First-principles data

cubic Mn₄GeS₈ [F4̄3m] | DFT (PBE) | density ρ 4.285 g/cm3 | mean distance to the closest neighbouring atom 2.239 Å | a-axis lattice constant 9.476 Å | average Mn-site bond length (9 nearest neighbors) 2.491 Å
W₂MoS₃Se₃, sheet, biaxially strained in plane by +3% | DFT (PBE) (remark: doubtful) | electron affinity χ 4.2 eV
InGaSe2 [R3m] | rVV10 | elastic stiffness c44 10.34 GPa | Poisson's ratio (Hill) 0.270
ZnSnPAs [I212121], +0.75% uniaxial strain along [001] | DFT (PBEsol) | strain energy per atom 0.255 meV atom⁻¹ | uniaxial stress (tension positive) 0.512 GPa
monoclinic TaVSe₅ [Pm] | DFT-LDA | calculated electronic band gap 0.0 eV
tetragonal BiOCl, pressure: 8 GPa | r2SCAN+D3(BJ) | calculated minimum direct band gap 3.428 eV [experiment: BiOCl (P4/nmm) at ambient pressure: smallest direct gap = 3.5 eV (298 K, optical absorption)]
orthorhombic Mg₁₄SnSb [Amm2], ε_biax = -2.4% in the (001) plane | DFT (PBEsol) (remark: doubtful) | strain energy per atom 7.942 meV atom⁻¹
monoclinic NbMoO₄ [C2/m], ε_biax = -2.4% in the (010) plane | r2SCAN meta-GGA | largest Nb–ligand distance in the first coordination shell 2.087 Å | strain component in the direction normal to (010) 0.400 %
TaSiC2 [P63mc], +3.6% biaxial strain in the (0001) plane | DFT (PBEsol) | strain component in the direction normal to (0001) -2.821 %
In2GaN2Sb [Imm2] | DFT (PBEsol) (remark: without LO-TO splitting) | ω_max(Γ) 538 cm^-1
trigonal MgZn₂S₃ [P3m1] | GW (G0W0@PBE) | calculated electronic band gap 3.8 eV
monoclinic Sn₂GeSi [Pm] | DFT (PBE) | V/N 29 A^3/atom
AgAlTe2 [I-42d], +0.75% biaxial strain in the (001) plane | DFT (PBE) | lowest ω_opt(Γ) (< 0 if imaginary) 31.20 cm^-1
trigonal Li₁₄MnCoO₉ [P3] | r2SCAN meta-GGA | highest spin moment of any atom 4.310 Bohr magnetons
tetragonal Al₄AsSb₃ [P4̄m2] | DFT (PBE) | lowest ω_opt(Γ) (< 0 if imaginary) 58.67 cm^-1
orthorhombic SnPb₃Ge₄ [Pmm2] | DFT (PBEsol) | calculated electronic band gap 0.0 eV
monoclinic ScGaAl₂N₄ [Cm], uniaxial [010] strain of -3% | DFT (PBEsol) | conduction-band effective mass 0.29 m_e
hexagonal Mg₃Au [P6₃/mmc] | revPBE (remark: doubtful: the k-mesh, or the interpolation on it, may be too coarse) | density of states at the Fermi level 0.264 states/eV per atom
cubic YCrO₃ [Pm3̄m] | r2SCAN meta-GGA (remark: not the ground state) | magnetic moment per atom 0.6 Bohr magnetons per atom
zinc-blende ZnSe [F-43m], -1.5% biaxial strain in the (001) plane | GW (G0W0@PBE) | calculated electronic band gap 2.4 eV [experiment: unstrained ZnSe (F-43m): band gap = 2.82 eV]
Au | SevenNet-0 (machine-learned potential) | arithmetic mean of the Voigt and Reuss shear moduli 7.97 GPa | modulus of elasticity (Hill average) 23.44 GPa | elastic stiffness c11 143.6 GPa | elastic stiffness c12 130.3 GPa | elastic stiffness c44 9.00 GPa [experiment: shear modulus = 28.5 GPa (fcc), Young's modulus = 78.5 GPa (fcc), C11 = 186 GPa (single crystal, 298 K, adiabatic), C12 = 159 GPa (fcc), C44 = 42.3 GPa (single crystal, 298 K)]
monoclinic Ti₂PdNiSi₄ [Pm] | DFT (PBEsol) | a-axis lattice constant 4.728 Å | b lattice parameter 3.711 Å | c-axis lattice parameter 6.306 Å | density ρ 5.605 g/cm3 | mean distance to the closest neighbouring atom 2.403 Å | conventional unit cell angle β 92.33 deg
cubic PtInAl [F4̄3m], ε_biax = +1.2% in the (001) plane | PET-OMat-S (machine-learned potential) | strain energy per atom 1.951 meV atom⁻¹ | mean in-plane normal stress in the tension-positive convention 1.341 GPa
tetragonal Cs₃MnCu₂F₉ [P4/mmm] | r2SCAN meta-GGA | calculated E_CBM − E_VBM over the mesh k-points only (may exceed the true E_g, taken as 0 if below 0.1 eV) 0.00 eV
W3GeSi5 [Fmm2], -2% uniaxial strain along [001] | WC | V/N 14 A^3/atom
cubic NaLaZr₂O₆ [Fm3̄m] | DFT (PBEsol) | V/N 14 A^3/atom
SrAl2ZrO6 [R32], at 6 GPa | DFT (PBE) | ΔV/V_0 -3.237 %
Zn7SeTe6 [R-3m] | DFT (PBE) | density of states N(E) averaged over approximately E_F ± 0.4 eV 0.379 states/eV per atom
cubic Ir₂N [Fm3̄m] | MACE-MPA-0 (machine-learned potential) | V/N 12 A^3/atom
tetragonal NiAg₂Cu₄ [I4mm] | DFT (PBEsol) | V/N 13 A^3/atom
trigonal HfSi₃C₄ [P3m1] | GFN1-xTB (tight binding) | arithmetic mean of the Voigt and Reuss shear moduli 42.39 GPa | modulus of elasticity (Hill average) 117.0 GPa | elastic stiffness c11 310.7 GPa | elastic stiffness c12 101.2 GPa | elastic stiffness c13 80.25 GPa
cubic TiO₂ [Fm3̄m], with the lattice vectors of ZrO₂ | DFT (PBEsol) | directionally averaged hole effective mass (harmonic mean) 0.556 m_e [experiment: unstrained TiO2 (anatase, I41/amd): hole mass = 0.8 m_e]